DFT results

Task: estimate the r2SCAN result for hexagonal GdCl3.
Answer: theoretical E_gap 3.48 eV

Q: What does HSE06@PBE give for CdZnSSe (space group R3m)?
A: The theoretical E_gap is 1.39 eV.
As measured, Cd0.5Zn0.5S0.5Se0.5 (wurtzite, P63mc) has a band gap of 2.43 eV (film, 300 K, optical transmission).

Task: estimate the PBE result for a (10-11)-oriented surface of CoAl (space group R-3m) (4.7 Å thin film).
Answer: theoretical E_gap 0.00 eV
In the lab, bulk CoAl (Pm-3m) shows a band gap of 0 eV (metallic, no gap).

Task: estimate the HSE06@PBE result for a free-standing 2D crystal of Sb4SSeTe4 (space group Pm) (2 layers thick).
Answer: theoretical E_gap 0.66 eV

Task: estimate the PBE0@PBE result for a free-standing 2D crystal of 24H-CdI2 (3 layers thick).
Answer: theoretical E_gap 3.96 eV
Experiment gives bulk CdI2 (phase not stated) a band gap of 3.48 eV.

Task: estimate the HSE06@PBE result for the (010) surface of InGaPAs (space group Pm) (18.3 Å film).
Answer: theoretical E_gap 1.61 eV

Q: What does HSE06@PBE give for Zn2SSe (space group P3m1)?
A: The theoretical E_gap is 2.64 eV.

Q: What does HSE06 give for ZnCdSn2O6 (space group R3)?
A: The theoretical E_gap is 2.94 eV.

Task: estimate the HSE06 result for a sheet of WS2.
Answer: theoretical E_gap 2.31 eV

Task: estimate the PBE0@PBE result for A-type Lu2O3 (space group P-3m1).
Answer: theoretical E_gap 6.46 eV
Experimentally, Lu2O3 (Ia-3) has a band gap of 5.5 eV (optical edge).

Q: What does AM05 give for a (001) surface slab of NiH (approximately 7 Å thick)?
A: The theoretical E_gap is 0.00 eV.

Task: estimate the HSE06@PBE result for the (110) surface of BN (space group F-43m) (9.0 Å film).
Answer: theoretical E_gap 3.78 eV
When bulk BN (cubic, F-43m) is measured, the band gap is 6.0 eV.

Q: What does r2SCAN+D3(BJ) give for a free-standing 2D crystal of tetradymite-type Sb2SeTe2 (thickness 1 layer)?
A: The theoretical E_gap is 0.90 eV.
When bulk Sb2SeTe2 (R-3m) is measured, the band gap is 0.34 eV (296 K, optical transmission).

Task: estimate the PBE result for a (100)-oriented surface of NbW2 (space group I4/mmm) (8.0 Å thin film).
Answer: theoretical E_gap 0.00 eV

Task: estimate the HSE06@PBE result for a (110)-oriented surface of AlN (space group F-43m) (9.3 Å thin film).
Answer: theoretical E_gap 3.88 eV
Experimentally, bulk AlN (zinc blende, F-43m) has a band gap of 5.34 eV (indirect).

Q: What does LDA (VWN) give for a free-standing 2D crystal of berndtite (SnS2) (space group P-3m1) (2 layers thick)?
A: The theoretical E_gap is 1.34 eV.
As measured, SnS2 (P-3m1) has a band gap of 2.27 eV (monolayer).